First-principles data

[GW (G0W0@PBE)] Mg2TiSiO6 [R3]: calculated electronic band gap = 5.70 eV
[GW (G0W0@PBE)] Sr2ZrTiO6 [P4mm]: calculated electronic band gap = 3.58 eV
[DFT (r2SCAN)] tetragonal cupric oxide (CuO) [P4₂/mmc], -2% uniaxial strain along [110]: calculated electronic band gap = 0.00 eV
[DFT (PBEsol)] VN [P63/mmc], -1% biaxial strain in the (0001) plane: calculated electronic band gap = 0.00 eV; vs lab value: unstrained VN (NaCl type, Fm-3m): band gap = 0 eV (a metal, no gap)
[hybrid DFT (HSE06)] Cu3In2AlO6 [C2/m]: calculated electronic band gap = 2.04 eV
[WC] orthorhombic AuVOSe [Pmm2]: calculated electronic band gap = 0.00 eV
[DFT (r2SCAN)] cubic K₂LiSbI₆ [Fm-3m]: calculated electronic band gap = 1.96 eV
[DFT (r2SCAN)] orthorhombic CuMnAs [Pmm2], +1% biaxial strain in the (001) plane: calculated electronic band gap = 0.00 eV
[DFT-LDA] cubic Fe₃Mn [Pm-3m] (remark: doubtful): calculated electronic band gap = 0.00 eV
[DFT (PBEsol)] NiAs-type molybdenum mononitride, +2.25% biaxial strain in the (11-20) plane: calculated electronic band gap = 0.00 eV; vs lab value: unstrained MoN (P63mc): band gap = 0 eV (a metal, no gap)
[B3PW91] trigonal Cd₃HgTe₄ [P3m1]: calculated electronic band gap = 1.34 eV; vs lab value: Cd0.75Hg0.25Te (alloy, F-43m): optical gap = 1.03 eV (film, electrodeposited, annealed at 300 C, optical absorption)
[DFT (r2SCAN)] WMoS₄, two-dimensional (2D) nanosheet: calculated electronic band gap = 1.76 eV
[DFT (PBE)] SnSiGe2O8 [P-1], +0.5% biaxial strain in the (001) plane: calculated electronic band gap = 1.41 eV
[DFT (r2SCAN)] LiMnRhO4 [Imma], +2% uniaxial strain along [100], other dimensions held: calculated electronic band gap = 0.72 eV
[LDA (VWN)] SnGeS2 [Pmn21], at 2 GPa: calculated electronic band gap = 0.70 eV
[HSE03] monoclinic MgCd₂Se₃ [P2₁], +0.5% uniaxial strain along [010]: calculated electronic band gap = 1.99 eV